Computed values

At the rev-vdW-DF2 level, W2Mo2SeTe7 in Cm shows an atomic volume of 24.8 Å^3/atom.
According to HISS, monoclinic barium bismuthate in C2/m (external pressure of 3 GPa) has an atomic volume of 15.8 Å^3/atom. As measured, BaBiO3 (C2/m) at ambient pressure has a volume of 16.51 Å³/atom (diffraction).
According to SevenNet-0 (machine-learned potential), HfTiPt9In in I4/mmm (external pressure of 4 GPa) has an atomic volume of 15.9 Å^3/atom.
At the PET-OMat-S (machine-learned potential) level, Ag8Ga in I4/mmm shows an atomic volume of 17.7 Å^3/atom.
According to SevenNet-l3i5 (machine-learned potential), PdSn6 in P4/mmm (remark: doubtful: it relaxed to a cell whose proportions differ from the given one's by over 8%) has an atomic volume of 26.5 Å^3/atom.
According to DFT (PBEsol), Ca4H6BrCl in C2/m (-3% strain applied along the [010] axis) has an atomic volume of 13.8 Å^3/atom.
At the MACE-MPA-0 (machine-learned potential) level, cuprous chromite in P63/mmc (biaxial ε∥ = +1.5%, (0001) plane) shows an atomic volume of 11.8 Å^3/atom. Measurements on unstrained CuCrO2 (P63/mmc) find a volume of 10.92 Å³/atom (diffraction).
At the SevenNet-l3i5+D3(BJ) (machine-learned potential) level, CaCdAs in C2/m shows an atomic volume of 25.2 Å^3/atom.
According to r2SCAN meta-GGA, TaNbAl6 in P4/mmm has an atomic volume of 15.7 Å^3/atom.
According to HSE06 hybrid DFT, Ta4Pd in I4/m has an atomic volume of 17.5 Å^3/atom.
According to HSE06 hybrid DFT, TiAg2Al in P4/mmm has an atomic volume of 16.8 Å^3/atom.
At the PET-OMat-S (machine-learned potential) level, La8Bi2Te4SeS in C2/m shows an atomic volume of 33.1 Å^3/atom.
At the PET-OMat-S (machine-learned potential) level, La2AlLuO6 in Pm (+1% uniaxial strain along [001]) shows an atomic volume of 16.8 Å^3/atom.
At the r2SCAN meta-GGA level, manganese monogermanide in P213 (biaxial ε∥ = -2%, (111) plane) (remark: doubtful) shows an atomic volume of 13.4 Å^3/atom.
At the DFT (PBEsol) level, SiGeS4 in I-4 shows an atomic volume of 22.5 Å^3/atom.
At the MACE-MPA-0+D3(BJ) (machine-learned potential) level, fergusonite LuNbO4 in C2/c (-1% uniaxial strain along [010]) shows an atomic volume of 11.8 Å^3/atom.
At the TM level, Sn7Si in P-4m2 shows an atomic volume of 32.5 Å^3/atom.
At the r2SCAN meta-GGA level, Ta3B4 in Immm shows an atomic volume of 10.3 Å^3/atom. Experimentally, it has a volume of 10.30 Å³/atom (diffraction).
According to r2SCAN meta-GGA, CsMg3ZnPAs2 in Pmm2 (biaxial ε∥ = -0.5%, (010) plane) has an atomic volume of 25.1 Å^3/atom.
According to DFT (PBEsol), yttrium disulfide in C2/m has an atomic volume of 22.1 Å^3/atom.
At the PET-OMat-S (machine-learned potential) level, MoIr2Co in Ama2 (+1% strain applied along the [100] axis) shows an atomic volume of 13.8 Å^3/atom.
At the r2SCAN+D3(BJ) level, SO3 in P21/c (+3% biaxial strain in the (001) plane) shows an atomic volume of 13.2 Å^3/atom. As measured, unstrained SO3 (P21/c) has a volume of 13.78 Å³/atom (diffraction).
At the r2SCAN meta-GGA level, LaRuGeSi in P21/m shows an atomic volume of 19.7 Å^3/atom.
At the BEEF-vdW level, RhSn in R-3m shows an atomic volume of 18.6 Å^3/atom. Experiment gives RhSn (P213) a volume of 16.92 Å³/atom (diffraction).